DFT results

## CdSb-type zinc monoantimonide
MS2 results
single-crystal elastic constant C33: 99.2 GPa
single-crystal elastic constant C44: 18.9 GPa
single-crystal elastic constant C66: 35.4 GPa

## delafossite silver gallium oxide (space group R-3m)
LDA, Reuss's bound, as under hydrostatic pressure results
compression modulus: 169 GPa
lab value: bulk modulus = 169 GPa (3-layer polytype, powder, synchrotron XRD to 9.7 GPa)

## neighborite (sodium magnesium fluoride)
optB86b-vdW results
single-crystal elastic constant C33: 118 GPa
single-crystal elastic constant C44: 39.5 GPa
single-crystal elastic constant C66: 45.1 GPa

## alpha-Al2O3 (space group R-3c)
r2SCAN+rVV10 results
single-crystal elastic constant C33: 508 GPa
single-crystal elastic constant C44: 153 GPa
single-crystal elastic constant C66: 170 GPa
lab value: C33 = 496 GPa (sapphire, single crystal), C44 = 147.4 GPa (α), C66 = 170.5 GPa (corundum, single crystal)

## caesium carbonate (space group P21/c)
vdW-DF-cx results
remark: it relaxed far from the starting structure
volume: 20.6 Å^3/atom
lab value: volume = 21.21 Å³/atom (diffraction)

## almandine garnet Fe3Al2Si3O12
r2SCANh results
spin moment per Fe atom: 3.57 Bohr magnetons

## BaCrO4 (space group Pnma), on the r2SCAN structure
B3LYP results
computed band gap: 4.70 eV
lab value: band gap = 2.63 eV (powder, UV-visible diffuse reflectance)

## β-iron(II) sulfate
HSE06 hybrid DFT results
E_f: -1.57 eV/atom
lab value: FeSO4 (phase not stated): formation enthalpy = -928 kJ/mol (298 K)

## wurtzite cadmium selenide (space group P63mc)
DFT (PBE) results
cell parameter a: 4.383 Å
c-axis length: 7.154 Å
lab value: a = 6.05 Å

## rhombohedral SbI3 (space group R-3)
DFT (PBE) results
E_f: -0.36 eV/atom
lab value: formation enthalpy = -100 kJ/mol (298 K)

## Be3Al2Si6O18 beryl
r2SCAN+D4 results
E_f: -3.11 eV/atom
lab value: formation enthalpy = -9007 kJ/mol, or -3.2188 eV/atom (beryl, 298 K)

## TmZn (space group Pm-3m)
PBE0 results
E_f: -0.37 eV/atom